First-principles data

W2MnPtNi2 (P4mm, tetragonal)
functional: vdW-DF-cx
remark: not the ground state; doubtful: it includes the strain energy of another functional's geometry
ΔH_f: 0.0 eV/atom

Pd8Ge (I4/mmm, tetragonal)
functional: mBEEF
density of states N(E) averaged over approximately E_F ± 0.2 eV: 1.062 states/eV per atom

PbCd2ZnSe4 (P1, triclinic)
functional: HSE06
a-axis length: 7.452 angstrom
b-axis length: 8.395 angstrom
unit cell dimension c: 8.624 angstrom
crystallographic density D_x: 5.988 g cm⁻³
avg. NN distance r_NN: 2.592 angstrom

TaRu (P4/mmm, tetragonal)
functional: SCAN
density of states N(E) averaged over approximately E_F ± 0.2 eV: 0.893 states/eV per atom
Fermi-surface average of v_F: 5.325 10⁵ m/s

Sr3AsClBr2 (P4/mmm), +1% biaxial strain in the (001) plane
functional: TASK
calculated direct gap E_g,dir: 2.890 eV

SnTeS4 (P-1), -1% biaxial strain in the (100) plane
functional: r2SCAN+rVV10
calculated direct gap E_g,dir: 1.042 eV

TaRh (R-3m)
functional: HSE06
calculated band gap: 0.0 eV
observed: TaRh (phase not stated): band gap 0 eV (a metal, no gap)

SrIr2In9 (P6/mmm), +2.4% biaxial strain in the (11-20) plane
functional: LDA
density of states N(E) averaged over approximately E_F ± 0.4 eV: 0.343 states/eV per atom

Rb2KNbO4 (I-42m)
functional: r²SCAN
ΔH_f: -2.4 eV/atom

Ni2CoAl5 (Imm2, orthorhombic)
functional: HSE06
ΔH_f: -0.3 eV/atom

Nb2CrMo (P4/mmm, tetragonal)
functional: r²SCAN
crystallographic density D_x: 8.796 g cm⁻³
avg. NN distance r_NN: 2.735 angstrom
a-axis length: 4.460 angstrom
unit cell dimension c: 3.167 angstrom
Nb-site bond length averaged over the 8 nearest neighbours: 2.735 angstrom

Co8P8Te5Se3 (P1), -3% biaxial strain in the (001) plane
functional: evGW0@r2SCAN
calculated direct gap E_g,dir: 1.305 eV

SrInAlS4 (P4/nbm)
functional: r2SCAN+D3(BJ)-ATM
hole conductivity effective mass (directional harmonic mean): 1.067 m₀

TaPt7 (Fm-3m, cubic)
functional: PET-MAD-S 1.6 (machine-learned potential)
longitudinal sound speed in the polycrystalline material: 4.219 km s⁻¹
transverse sound velocity v_t of the polycrystalline aggregate: 2.176 km s⁻¹
Debye temperature derived from elastic moduli: 290.7 K

Zn2Ga2N2SO (Pm, monoclinic)
functional: GGA-PBEsol
ΔH_f: -0.7 eV/atom

Pb5SnS5Te (P3m1, trigonal), -1.5% biaxial strain in the (0001) plane, other dimensions held
functional: r2SCAN+rVV10
density of states N(E) averaged over approximately E_F ± 0.4 eV: 0.055 states/eV per atom
strain energy per atom: 3.965 meV atom⁻¹
average in-plane stress (tensile positive): -1.425 GPa

LaTiNi2Ge2 (P-3m1, trigonal)
functional: GGA-PBEsol
density of states N(E) averaged over approximately E_F ± 0.2 eV: 0.645 states/eV per atom

Sc2Rh4Pd2B (I4/mmm)
functional: r²SCAN
density of states N(E) averaged over approximately E_F ± 0.2 eV: 0.841 states/eV per atom

bismuth monotelluride (P6_3/mmc, hexagonal)
functional: WC
Fermi-surface average of v_F: 4.687 10⁵ m/s

Sb3AsSe3 (R-3m, rhombohedral)
functional: rev-vdW-DF2
calculated band gap: 0.0 eV

Co2PdPtFe8 (C2/m)
functional: HSE12s
net magnetic moment μ: 2.5 Bohr magnetons per atom

C18Br2F10N2S2 (P2_1/c, monoclinic)
functional: r2SCAN+D3(BJ)-ATM
volume: 14 Å³/atom
observed: volume 14.10 Å³/atom (110 K, diffraction)

Ti2FeCu9 (P4/mmm, tetragonal)
functional: r²SCAN
remark: doubtful
ΔH_f: 0.1 eV/atom

Co4N (Pm-3m)
functional: PET-OMat-S (machine-learned potential)
volume: 10 Å³/atom